Compound  Symmetry  System  Functional  Remark  Result  experiment
MoSi2-type Au2Al  -  Ag_Al defect, sublattice concentration 1/9  v2-sregTM  -  average DOS within approximately ±0.4 eV of the Fermi level 0.253 states/eV per atom  -
VRuMo2O10  No. 75  v_O^0 defect (next to 1 V), 28 atoms per supercell  r2SCAN+rVV10  -  average DOS within approximately ±0.4 eV of the Fermi level 0.170 states/eV per atom; highest spin magnetic moment among all atomic sites 1.454 μB  -
AlInGe2O7  Imma  -  TM  -  volume per atom 10 Å3/atom  -
Th3P4-type Th3As4  -  -  TASK  -  calculated widest gap in the density of states around EF 0.867 eV; calculated energy separation between the highest filled and lowest empty states 0.867 eV  band gap = 0.39 eV (experimental value quoted from Schoenes et al.)
Sc3GaO6  No. 148  Hf_Sc defect, sublattice concentration 1/12  r2SCAN+rVV10  -  ΔE_sub 2.2 eV  -
Rb2NiF5  No. 123  Ba_Rb defect, sublattice concentration 1/8  DFT-PBEsol  doubtful  ΔE_sub -3.2 eV  -
AlB2N2P  No. 119  (1 0 0) slab, slab thickness = 8.9 Å  r2SCAN+D3(BJ)-ATM  -  ionization energy 4.5 eV  -
Rh5Ni4  No. 139  -  DFT (r2SCAN)  doubtful  volume per atom 13 Å3/atom  -
Ga4NP2Sb  No. 156  Sb_N^0 defect, 32 atoms per supercell  hybrid DFT (HSE06)  -  average DOS within approximately ±0.4 eV of the Fermi level 0.110 states/eV per atom  -
Sr2TiPtO6  No. 87  (1 0 0) slab, slab thickness = 8.2 Å  hybrid DFT (HSE06)  -  E_surf 1.4 J/m2  -
Ba8CuGa2  No. 12  -  hybrid DFT (HSE06)  -  average DOS within approximately ±0.4 eV of the Fermi level 0.839 states/eV per atom  -
Mn2CoB2  No. 65  -  DFT (r2SCAN)  -  average DOS within approximately ±0.4 eV of the Fermi level 0.410 states/eV per atom; spin polarization near EF 2.81 %; highest spin magnetic moment among all atomic sites 2.596 μB  -
La6In2O  Fm-3m  neutral La-on-In antisite, 36-atom cell  DFT (r2SCAN)  -  avg. 1NN radial relaxation around the defect (+ outward, − inward) 0.016 angstrom; largest displacement of a host atom 0.164 angstrom  -
cubic CaF2  -  (3 1 1) slab, slab thickness = 8.2 Å  SG4  -  ionization energy 6.9 eV  CaF2 (Fm-3m): ionisation energy = 11.96 eV (printed as work function, Fermi energy plus half the gap)
wolframite-type MgMoO4  P2/c  Ir substituting for Mg, 1 in 4  r2SCAN+D3(BJ)  -  calculated widest gap in the density of states around EF 1.097 eV; calculated energy separation between the highest filled and lowest empty states 0.000 eV  MgMoO4 (C2/m): optical gap = 4.97 eV (the energy at which the edge's Urbach tails converge, from 100 to 500 K, by optical absorption, on a single crystal)
MoSTe  No. 156  -  HSE06+D3(BJ)  -  calculated energy separation between the highest filled and lowest empty states 0.132 eV  -
Sc4HfN5  No. 71  (0 1 0) slab, slab thickness = 6.7 Å  hybrid DFT (HSE06)  doubtful: it includes the strain energy of another functional's geometry  E_surf 1.5 J/m2  -
Co5Ge  No. 65  V_Co^0 defect (site 1 of 3), 36 atoms per supercell  PBEsol+DMFT  -  largest local d moment surviving at long times in the paramagnet 0.979 μB; max. instantaneous d moment 1.639 μB  -
Ra4Mg4SbP3H4  No. 156  -  hybrid DFT (HSE06)  -  effective mass of electrons 0.38 m_e  -
BaIr2  P4332  -  DFT-PBEsol  without LO-TO splitting  highest Γ-point phonon frequency 238 cm⁻¹  -
InGaS2  P63mc  -  vdW-DF-cx  -  hole effective mass (harmonic mean over directions) 0.341 m_e  -
Ta4Nb4Co  No. 139  -  DFT (r2SCAN)  -  average DOS within approximately ±0.4 eV of the Fermi level 0.969 states/eV per atom; mixing energy relative to Ta8Co and Nb8Co in the I4/mmm structure 25.37 meV/atom  -
In3Ga2PAs4  No. 8  Ga_In^0 defect (next to 2 As and 2 P), pure-element reservoirs, 30-atom supercell  r2SCAN+D3(BJ)  -  defect formation energy -0.1 eV  -
Cr2SbTe6  P-31m  (11-20) surface, 7.0 Å film  PBEsol+DMFT  not the ground state  largest local d moment surviving at long times in the paramagnet 2.842 μB; max. instantaneous d moment 3.237 μB  -
Y2Pd6Sb3  No. 157  Sn_Sb defect, sublattice concentration 1/9  TM  doubtful: it includes the strain energy of another functional's geometry  ΔE_sub 0.1 eV  -
In3Al3P2Sb4  No. 1  V_P^0 defect (next to 2 Al and 2 In), 24 atoms per supercell  hybrid DFT (HSE06)  -  calculated energy separation between the highest filled and lowest empty states 0.000 eV  -
Ta5Cu  No. 12  -  EAM (force field)  doubtful: it relaxed to a cell whose proportions differ from the given one's by over 8%  Voigt–Reuss–Hill shear modulus 55.52 GPa; Young's modulus E in the Hill approximation 148.5 GPa; Hill-averaged Poisson ratio 0.337; polycrystalline P-wave velocity 3.791 km s⁻¹; transverse elastic wave velocity in the polycrystal 1.878 km s⁻¹; ΘD (elastic) 244.0 K  -
Ba3AuAg3  C2/m  (001) surface, 15.9 Å film  r2SCAN+SOC  doubtful: it includes the strain energy of another functional's geometry  E_surf 0.5 J/m2  -
MgO2  Pa-3  B substituting for O, 1 in 32  DSH  doubtful: the run may have ended in a false, metastable or unconverged electronic or spin state  calculated widest gap in the density of states around EF 4.533 eV; calculated energy separation between the highest filled and lowest empty states 0.000 eV; highest spin magnetic moment among all atomic sites 0.202 μB  MgO2 (Pa-3): optical gap = 4.41 eV (nanostructure, UV-Vis absorption)
ScAsTe  P4/nmm  (100) surface, 5.8 Å film  hybrid DFT (HSE06)  doubtful: it includes the strain energy of another functional's geometry  E_surf 1.0 J/m2  -
Be2SnGeAs4  I-4  Ga substituting for Ge, 1 in 4  SCAN+rVV10  doubtful: it includes the strain energy of another functional's geometry  ΔE_sub -0.1 eV  -
InGa4As4Sb  No. 8  (0 1 0) slab, slab thickness = 8.2 Å  DFT (LDA)  -  conduction band minimum below the vacuum level 4.0 eV  -